HSE06@PBE predicts that wurtzite zinc telluride (1.5 GPa) has a calculated minimum vertical band gap of 2.384 eV. As measured, ZnTe (P63mc) has a band gap of 2.3 eV (nanostructure, micro-photoluminescence of single nanowires at room temperature).
WC predicts that AgRhO₂ (space group R3̄m, #166) (in the NaRhO₂ lattice) has a calculated minimum vertical band gap of 0.317 eV.
PBEsol+SOC predicts that lithium iodide (space group Fm3̄m, #225) has a calculated minimum vertical band gap of 3.799 eV. When it is measured, the band gap is 6.1 eV (NaCl structure).
HSE06@PBE gives Al2BN3 (space group I-4m2) a calculated minimum vertical band gap of 4.635 eV.
r2SCAN gives zinc-blende aluminum phosphide (biaxially strained by -1% in the (001) plane) a calculated minimum vertical band gap of 3.999 eV. When unstrained AlP (F-43m) is measured, the smallest direct gap is 3.6 eV (298 K, at zone centre).
LDA gives niobium iron antimonide (space group F4̄3m, #216) (12 GPa) a calculated minimum vertical band gap of 1.370 eV.
GLLB-SC gives marcasite-type ruthenium diarsenide (space group Pnnm, #58) a calculated minimum vertical band gap of 1.121 eV.
TPSS gives BeF2 (space group Fm-3m) a calculated minimum vertical band gap of 8.006 eV.
HSE06@PBE gives K₂Pt (space group Fm3̄m, #225) a calculated minimum vertical band gap of 2.768 eV.
PBE0 gives B1 silver bromide a calculated minimum vertical band gap of 4.285 eV. When AgBr (phase not stated) is measured, the smallest direct gap is 4.44 eV (4.2 K, exciton peak plus binding energy, optical absorption).
GLLB-SC gives rock-salt barium sulfide (+2% biaxial strain parallel to (001), zero out-of-plane strain) a calculated minimum vertical band gap of 4.545 eV. In experiments on unstrained BaS (NaCl structure, Fm-3m), the smallest direct gap is 3.94 eV (2 K, at X).
rev-vdW-DF2 predicts that inverse perovskite Sr₃NSb (remark: doubtful: the gap is so narrow that the bands may be crossed or inverted) has a calculated minimum vertical band gap of 0.075 eV. In the lab, it shows an optical gap of 1.15 eV (at an unstated temperature, by diffuse reflectance, on a powder).
HSE06@PBE gives GaBP2 (space group P-4m2) (+1% biaxial strain in the (001) plane) a calculated minimum vertical band gap of 1.414 eV.
r2SCAN gives NaNCO (space group R3m) (+2.4% biaxial strain in the (0001) plane, other dimensions held) a calculated minimum vertical band gap of 5.117 eV.
GW (G₀W₀@PBE) predicts that zinc-blende ZnS (+0.5% [111] uniaxial strain) has a calculated minimum vertical band gap of 3.341 eV. In experiments on unstrained ZnS (β, F-43m), the band gap is 3.6 eV (0 K).
GW (G₀W₀@PBE) predicts that B₂PSb (space group R3m, #160) (biaxially strained by +2% in the (0001) plane) has a calculated minimum vertical band gap of 1.877 eV.
PBEsol predicts that B1 cesium bromide has a calculated minimum vertical band gap of 4.316 eV. Experimentally, CsBr (Pm-3m) has a band gap of 7.3 eV.
HSE06@PBE gives CaZn₂P₂ (space group P3̄m1, #164) (5 GPa) a calculated minimum vertical band gap of 2.069 eV.
WC predicts that boron subphosphide (space group R3̄m, #166) (biaxially strained by +1.2% in the (0001) plane) has a calculated minimum vertical band gap of 2.376 eV.
rVV10 predicts that zinc-blende GaAs (space group F-43m) (+2.25% shear strain between [110] and [001]) (remark: doubtful: the gap is so narrow that the bands may be crossed or inverted) has a calculated minimum vertical band gap of 0.141 eV. In the lab, unstrained GaAs (zincblende, F-43m) shows a band gap of 1.43 eV.
optB88-vdW gives InAl₃As₄ (space group P4̄3m, #215) a calculated minimum vertical band gap of 1.212 eV.
HSE06 gives zinc-blende ZnSe (-0.8% [001] uniaxial strain) a calculated minimum vertical band gap of 2.503 eV. Experimentally, unstrained ZnSe (F-43m) has a band gap of 2.58 eV (298 K, direct).
HSE06@PBE gives Ca₃AsCl₃ (space group Pm3̄m, #221) a calculated minimum vertical band gap of 2.832 eV.
PBEsol predicts that O3-NaRhO₂ (space group R3̄m, #166) (+3% biaxial strain parallel to (112̄0), zero out-of-plane strain) has a calculated minimum vertical band gap of 1.223 eV. In experiments on unstrained NaRhO2 (R-3m), the band gap is 1.8 eV (298 K, UV-vis diffuse reflectance).